VScBO$_4$ in Pnma; DFT-HSE06; cell volume per atom 10 A^3/atom
MnCaC in P4$_2$/nnm; DFT-r2SCAN; cell volume per atom 17 A^3/atom
Mo$_3$Fe$_2$N$_6$ in P$\bar{3}$1m; DFT-r2SCAN; cell volume per atom 10 A^3/atom
NaAgBiO3 in Pnn2; DFT-r2SCAN; cell volume per atom 15 A^3/atom
Sn$_2$Pt$_3$CoSe$_{12}$ in P2; r2SCAN+rVV10; cell volume per atom 23 A^3/atom
BiTeBr in P3m1; r2SCAN+rVV10; cell volume per atom 35 A^3/atom
La2ScO4 in Cmce; DFT-PBE; cell volume per atom 15 A^3/atom
Lu$_2$RbF$_7$ in Imma; r2SCAN+rVV10; cell volume per atom 15 A^3/atom
PtLa$_2$Si$_3$ in P6/mmm; DFT-r2SCAN; cell volume per atom 22 A^3/atom
Hg$_4$KSb$_3$ in R$\bar{3}$m; DFT-r2SCAN; cell volume per atom 33 A^3/atom
TiSnS3 in Pnma; r2SCAN+rVV10; cell volume per atom 21 A^3/atom
Chevrel-phase Mo$_6$PbSe$_6$S$_2$; DFT-r2SCAN; cell volume per atom 21 A^3/atom
TlK$_4$F$_5$ in Immm; DFT-HSE06; cell volume per atom 20 A^3/atom
NiSnO$_4$H$_2$ in P2$_1$/c; r2SCAN+rVV10; cell volume per atom 9 A^3/atom
FeAsO$_4$ in Cmmm; r2SCAN+U; cell volume per atom 10 A^3/atom; vs measured: FeAsO4 (P21/c): volume 12.36 Å³/atom (diffraction)
CuCa$_2$KO$_2$Cl$_3$ in Amm2; DFT-r2SCAN; cell volume per atom 19 A^3/atom
IrAsTe in Pmn21; r2SCAN+D4; cell volume per atom 20 A^3/atom
Be2Ti2O5 in C2/m; DFT-PBE; cell volume per atom 9 A^3/atom
PdFe$_6$LiN$_2$ in Cmme; DFT-r2SCAN; cell volume per atom 11 A^3/atom
Sn in P6/mmm; DFT-r2SCAN; cell volume per atom 28 A^3/atom; vs measured: Sn (I41/amd): volume 27.05 Å³/atom (diffraction)
Au$_2$Sc in I4/mmm; DFT-PBE; cell volume per atom 19 A^3/atom
AlNi$_6$Mo in Fm$\bar{3}$m; DFT-r2SCAN; cell volume per atom 11 A^3/atom
CuIrEu in Imma; DFT-r2SCAN; cell volume per atom 18 A^3/atom
HfPbO$_3$ in Pnma; r2SCAN+rVV10; cell volume per atom 14 A^3/atom; vs measured: HfPbO3 (Pbam): volume 13.97 Å³/atom (diffraction)